DFT results

Calculations on the etch step (*Si)2(*SiF)CF + HF(g) → (*Si)(*SiF)CHF + *SiF (HF breaking the C-Si back bond; C in place of the reacting Si atom) on F/Si(100)-(2×1) with F-Si-Si-F dimers (1.18 nm² cell) with transition-state theory on RPBE//r²SCAN+rVV10 (remark: r2SCAN+rVV10 missed its lab check on barriers) yield a common logarithm of the rate in s⁻¹ per empty site for crossing the barrier from the gas at 1 Torr and 25 °C of -25.5, a common logarithm of the rate in s⁻¹ per empty site for crossing the barrier from the gas at 1 Torr and 250 °C of -13.3 and a common logarithm of the rate in s⁻¹ per empty site for crossing the barrier from the gas at 1 Torr and 600 °C of -6.7.

With r²SCAN, we obtain for substitutional vanadium on the Ga site in IGZO (InGaZnO4) (P2/m) (Ga and Zn ordered in rows, charge +2) a net Bader charge of one oxygen atom located 1.7 Å from the centre of the defect of -1.07 e, a mean QTAIM charge q(O) of 3 atoms 1.8 Å from the centre of the defect of -1.14 e, a net Bader charge of one oxygen atom located 2.2 Å from the centre of the defect of -1.28 e, a mean QTAIM charge q(Ga) of 3 atoms 3.3 Å from the centre of the defect of 1.92 e, a net Bader charge of one zinc atom located 3.3 Å from the centre of the defect of 1.32 e and a mean QTAIM charge q(Zn) of 5 atoms 3.4 Å from the centre of the defect of 1.34 e.

With LAK on r²SCAN geometries, we obtain for SiGe (F-43m) at a substitutional Bi doping level of 2.2×10²⁰ cm⁻³ (Si-site dopant fraction x = 0.926%) (ordered alloy, periodic array of neutral dopants, at the undoped r2SCAN lattice, no spin-orbit coupling) (remark: the same calculation in HSE06 missed its lab check; the Fermi level is uncertain) a Fermi level with the valence band maximum set to zero of 1.214 eV.

With transition-state theory on ωB97M-V//r²SCAN+rVV10, we obtain for the reaction O-H* + HfCl4 → O-HfCl3* + HCl at a full inhibitor layer of trimethoxy(phenyl)silane (bound by SiPh(OMe)3 + H* → SiC8H11O2* + CH4O; 2.1 per nm²) on a-SiO2 with a surface OH coverage of 4.1 per nm² (1.45 nm² cell, gas at 10 Pa) (remark: not checked against measurements; one patch of a glass that a learned potential made; the slab has a lower form; with estimated vibrations) a log10 of the net turnover frequency in s⁻¹ at 150 °C, neglecting competing reactions of 2.9, a log10 of the net turnover frequency in s⁻¹ at 250 °C, neglecting competing reactions of 4.0 and a log10 of the net turnover frequency in s⁻¹ at 350 °C, neglecting competing reactions of 4.0.

With LDA, we obtain for an α-In2Se3-type monolayer of Ga2S3 at the transition state of uniform reversal with its dipole opposite to the polar form's (the polar form is taken with its fourfold metal below and sixfold above, in an applied vertical field D/ε0, positive upward, atoms held fixed) (remark: not checked against measurements) a ΔE relative to the polar state at -2 V/nm of 146.35 meV per 5-atom cell, a ΔE relative to the polar state at -1 V/nm of 137.06 meV per 5-atom cell, a ΔE relative to the polar state at -0.4 V/nm of 131.53 meV per 5-atom cell, a ΔE relative to the polar state at 0 V/nm of 127.86 meV per 5-atom cell, a ΔE relative to the polar state at 0.4 V/nm of 124.20 meV per 5-atom cell and a ΔE relative to the polar state at 1 V/nm of 118.74 meV per 5-atom cell.

With LDA, we obtain for wurtzite Al0.67Sc0.33N alloyed with Ga at 16.7% of the cation sites ((0001) film at -1% biaxial strain, one quasi-random Al24Sc16Ga8N48 cell) (remark: the same calculation in r2SCAN+rVV10 missed its lab check) a thickness coupling coefficient kt² of 15.4 %.

With r²SCAN on HSE06 geometries, we obtain for the (N_As–Vac_Ga) defect complex in zinc-blende gallium(III) arsenide (charge -1, spin 1, about Cs symmetry, nucleus: As with 4 Ga at 2.45 to 2.47 Å, 4.06 Å from the atom with the most spin, mean of 2 alike) (remark: the isotropic part lacks core polarization; in a test radical the isotropic part was over 25% off the all-electron value) a Fermi contact hyperfine constant of ⁷⁵As of 9.93 MHz and a b(⁷⁵As) (anisotropic hf term, A∥ = a + 2b) of 8.17 MHz.

Calculations on one H2 molecule in amorphous-phase Nb2O5 (at one cell's bottleneck, in a ring of 6 Nb and 6 O atoms, centred 1.95 Å from the nearest atom of the undisturbed glass, closest contact H to O 1.93 Å) with transition-state theory on r²SCAN+rVV10 (remark: not checked against measurements; a learned potential made the glass; uncertain by an order of magnitude or more; a real film may be far more permeable) yield a log₁₀ gas permeability in mol·m/(m²·s·Pa), that cell, dilute limit, 25 °C of -26.7, a log₁₀ gas permeability in mol·m/(m²·s·Pa), that cell, dilute limit, 200 °C of -21.7 and a log₁₀ gas permeability in mol·m/(m²·s·Pa), that cell, dilute limit, 400 °C of -19.1.

With transition-state theory on r²SCAN+rVV10, we obtain for the reaction O-H* + AlMe3 → O-AlMe2* + CH4 (AlMe3 = trimethylaluminium) at a full inhibitor layer of bis(dimethylamino)dimethylsilane (bound by SiMe2(NMe2)2 + H* → SiC4H12N* + C2H7N; 1.8 per nm²), less one molecule per cell, on a-Al2O3 with a surface OH coverage of 7.2 per nm² (1.11 nm² cell, gas at 10 Pa) (remark: not checked against measurements; one patch of a glass that a learned potential made; the slab has a lower form; with estimated vibrations) an Arrhenius activation energy of the surface reaction starting from the adsorbed state at 250 °C of 0.75 eV, a lg(A/s⁻¹) for the forward reaction of the adsorbed reactant, T = 250 °C of 13.1, a log10 k_fwd (k_fwd in s⁻¹, adsorbed reactant) at 250 °C of 5.9, a log10 of the back-reaction rate constant in s⁻¹ at 250 °C of -7.3, an Arrhenius activation energy for product desorption into the gas phase at 250 °C of 0.15 eV and a log₁₀ of the Arrhenius prefactor for desorption of the gaseous reaction product, in s⁻¹, at 250 °C of 13.1.

With r²SCAN, we obtain for Mn_Ru in B2 ruthenium aluminide (Pm-3m) (remark: not checked against measurements) a triply degenerate eigenvalue of the elastic dipole tensor (> 0 for dilatation of the crystal) of 2.0 eV.

Calculations on the intermediate in the aqueous cleavage of the Ge-Ge bond of GeH(SiH3)2-GeH3 (a cluster model of SiGe) by HF2⁻ (3 further explicit waters, etchant at 1 mol/L, direct path with no adduct; at this point: with the bond broken and a new group on the center) with B3LYP-D4/C-PCM yield a Ge–Ge distance to the leaving group of 3.593 Å, a new-bond length d(Ge–F) of 1.911 Å and a ∠(new bond, bond to LG) of 167 deg.

With RPBE//rev-vdW-DF2, we obtain for CH3NCH2 adsorbed on Ni-terminated δ-Ni2Si(100) (axes b < a < c) (remark: the same calculation in rev-vdW-DF2 missed its lab check) an Ead (negative = bound) of -0.82 eV and an E_form (ref. CH4(g), NH3(g), H2(g)) of 2.50 eV.

With scalar-relativistic r²SCAN, we obtain for a neutral Mn atom interacting with a neutral Os atom in vacuum (lowest electronic state found, relative to the separate atoms) (remark: not checked against measurements; lacks spin-orbit coupling, which matters here) a two-body interaction energy at 1 Å separation of 130.7 eV, a two-body interaction energy at 1.1 Å separation of 76.24 eV, a two-body interaction energy at 1.2 Å separation of 43.41 eV, a two-body interaction energy at 1.3 Å separation of 23.85 eV, a two-body interaction energy at 1.4 Å separation of 12.38 eV and a two-body interaction energy at 1.5 Å separation of 5.813 eV.

With rev-vdW-DF2 with HSE06 band edges, we obtain for Ni_Li in ferroelectric LN (R3c) (with the pure elements as reservoirs) (remark: not checked against measurements) a formation energy (EF = Eg/2) of 2.54 eV and a ground-state defect charge for EF − EV = Eg/2 of 1 e.

With r²SCAN + Boltzmann transport, we obtain for fcc Cu(110) with one adsorbed Cu atom per cell (108 Å² surface cell) (remark: this method missed its lab check) a 1 − p, with p the Fuchs specularity parameter (0 for specular reflection) of 0.189, a ⟨Δρ·d⟩ per surface, average over current directions, thick film of 2.49 μΩ cm nm, a surface-scattering contribution to the resistivity–thickness product per surface, thick-film limit, current along [1-10] of 1.53 μΩ cm nm, a surface-scattering contribution to the resistivity–thickness product per surface, thick-film limit, current along [001] of 3.45 μΩ cm nm, a diffuse-scattering cross-section of a single defect of 8.6 Å² and an increase in ρt over the clean surface, normalized to 1 defect per nm² of 1.13 μΩ cm nm.

With PBEsol on rescaled r²SCAN geometries, we obtain for a free-standing [100] nanowire (d = 0.57 nm) of ruthenium monosilicide (RuSi) (Pm-3m) (6 atoms per repeat, as Ru3Si3) (remark: this method missed its lab check on elements' work functions) a WF of 4.20 eV.

With scalar-relativistic MP2, we obtain for a neutral Cs atom interacting with a neutral Hf atom in vacuum (lowest electronic state found, head-on collision, by centre-of-mass energy) (remark: not checked against measurements; lacks spin-orbit coupling, which matters here) a minimum approach distance at an energy of 1 eV of 2.515 Å, a minimum approach distance at an energy of 10 eV of 1.911 Å, a minimum approach distance at an energy of 30 eV of 1.611 Å and a minimum approach distance at an energy of 100 eV of 1.287 Å.

With scalar-relativistic CCSD(T), we obtain for a neutral He atom interacting with a neutral Li atom in vacuum (lowest electronic state found, relative to the separate atoms) (remark: not checked against measurements) a two-body interaction energy at 1.2 Å separation of 1.421 eV, a two-body interaction energy at 1.3 Å separation of 0.973 eV, a two-body interaction energy at 1.4 Å separation of 0.701 eV, a two-body interaction energy at 1.5 Å separation of 0.536 eV, a two-body interaction energy at 1.6 Å separation of 0.433 eV and a two-body interaction energy at 1.8 Å separation of 0.319 eV.

Calculations on CCHCHCHC* dissociation to CHCHC* + CHC* on NiSi2(111)-Si with RPBE//rev-vdW-DF2 (remark: the surface itself rearranges) yield an activation energy from the adsorbed reactant of 1.33 eV.

With r²SCAN, we obtain for antipolar orthorhombic (Pbca) ZrO2 with Ta on 12.5% of the cation sites and N on 6.25% of the anion sites (stress-free, one quasi-random Zr28Ta4O60N4 cell) (remark: not checked against measurements) an energy relative to the polar orthorhombic Pca2_1 phase of -3.2 meV per formula unit.

With scalar-relativistic ωB97M-V, we obtain for a neutral Be atom interacting with a neutral Tc atom in vacuum (lowest electronic state found, relative to the separate atoms) (remark: not checked against measurements) a two-body interaction energy at 0.35 Å separation of 1028.5 eV, a two-body interaction energy at 0.4 Å separation of 723.5 eV, a two-body interaction energy at 0.45 Å separation of 521.0 eV, a two-body interaction energy at 0.5 Å separation of 384.1 eV, a two-body interaction energy at 0.6 Å separation of 221.4 eV and a two-body interaction energy at 0.7 Å separation of 133.3 eV.

Calculations on aminated monoclinic HfO2(001) (3.8 bridging NH2/nm², 3.8 bridging OH/nm²) after adsorption of 5.7 HCl/nm² (1.05 nm² cell) with HSE06//r²SCAN+rVV10 (remark: a rebuilt layer, which a real surface needn't reach; the starting surface has a lower form) yield a valence band edge of the top half of the slab, referenced to the vacuum level of -6.80 eV and a LUMO energy of the top half of the slab with respect to the vacuum level of -2.29 eV.

With PBE0-D3(BJ), we obtain for gaseous In(OtBu)3 an In-O bond length (central atom to ligand) of 1.980 Å, an IAO atomic charge at the In centre of 1.28 e and a Q_Bader of the central In of 1.81 e.

With scalar-relativistic LDA, we obtain for a neutral Ni atom interacting with a neutral Cu atom in vacuum (lowest electronic state found, head-on collision, by centre-of-mass energy) (remark: not checked against measurements) a minimum approach distance at an energy of 1 eV of 1.587 Å, a minimum approach distance at an energy of 3 eV of 1.515 Å, a minimum approach distance at an energy of 10 eV of 1.368 Å, a minimum approach distance at an energy of 30 eV of 1.184 Å, a minimum approach distance at an energy of 100 eV of 0.958 Å and a minimum approach distance at an energy of 300 eV of 0.745 Å.

With r²SCAN, we obtain for LaAuGe (P63mc) a length of lattice vector a of 4.485 Å and a c-axis length of 8.245 Å. Measurements on it find a = 4.462, c = 8.161 Å (diffraction).

Calculations on the surface reaction Ti(NH3)F2_ads → Ti(NH2)F2_ads + H_ads on TiN(100), N/Ti termination with optB88-vdW//rev-vdW-DF2 (remark: this method puts whole depositions too far uphill) yield an energy of reaction with all species adsorbed separately of -0.18 eV.

Calculations on the reaction 2 Co(iPr-amd)2(g) + 9 Al(N(CH3)2)3(g) → Co2Al9(s) + 17 CH3CHCH2(g) + 35 HCN(g) + 93/2 H2(g) (iPr-amd: N,N'-diisopropylacetamidinate) with RPBE//rev-vdW-DF2 (remark: this method missed its lab check, putting depositions too far uphill) yield a reaction energy (electronic) of 65.26 eV, a Gibbs reaction energy at 200 °C, all gases at 1 bar each of -9.33 eV, a Gibbs reaction energy at 300 °C, all gases at 1 bar each of -22.06 eV and a Gibbs reaction energy at 400 °C, all gases at 1 bar each of -34.86 eV.

Calculations on the fragmentation of adsorbed Rh(CO) into one Rh adatom and adsorbed CO on Rh(111) already carrying 7.9 O adatoms per square nanometer (1.01 nm² cell) with RPBE//rev-vdW-DF2 (remark: the layer rearranges into a higher form than its reference, and a lower one may exist; the search may have missed a lower arrangement of the layer) yield an activation energy from the adsorbed reactant of 0.93 eV, a reverse Ea relative to isolated adsorbed products of 0.81 eV and a transition-state energy relative to that on the clean surface, both referenced to the gas phase of 1.49 eV.

Calculations on a neutral Te atom interacting with a neutral Hf atom in vacuum (lowest electronic state found, head-on collision, by centre-of-mass energy) with scalar-relativistic CCSD(T) (remark: not checked against measurements; lacks spin-orbit coupling, which matters here) yield a minimum approach distance at an energy of 1 eV of 1.981 Å, a minimum approach distance at an energy of 3 eV of 1.919 Å, a minimum approach distance at an energy of 10 eV of 1.774 Å, a minimum approach distance at an energy of 30 eV of 1.556 Å and a minimum approach distance at an energy of 100 eV of 1.257 Å.

With r²SCAN + transition-state theory, we obtain for hydrogen interstitial defect in amorphous In-Ga-Zn oxide of metal composition In:Ga:Zn = 2:1:1 (171-atom sample no. 7) (remark: a learned potential made the glass; the activation energy is too high, to judge by measurements) an activation energy for defect diffusion (charge +1, 100–400 °C) of 1.15 eV and a log10 of the diffusion prefactor in cm²/s (charge +1, 100 to 400 °C) of -0.8.

With HISS, we obtain for Cl_O in amorphous In-Ga-Zn-O (In:Ga:Zn = 2:3:1) (at an O site originally bonded to Ga at 1.84 Å, Ga at 1.85 Å, In at 2.16 Å) (remark: a learned potential made the glass; not checked against measurements; one site in one model; the ion has left its site, so it's more like an interstitial near a neutral vacancy) a transition level (+1/-1) below Ec of -0.07 eV.

Calculations on the step [In(OH)3(NH2)]⁻ + H2O2 → [In(OH)3(OOH)]⁻ + NH3 in aqueous medium (undissociated molecules at 1 mol/L in pure water, no explicit solvent) with r²SCAN-D4/SMD//B3LYP-D4 (remark: checked against only a few measurements) yield a Gibbs free energy of reaction at 25 °C of -49.4 kJ/mol.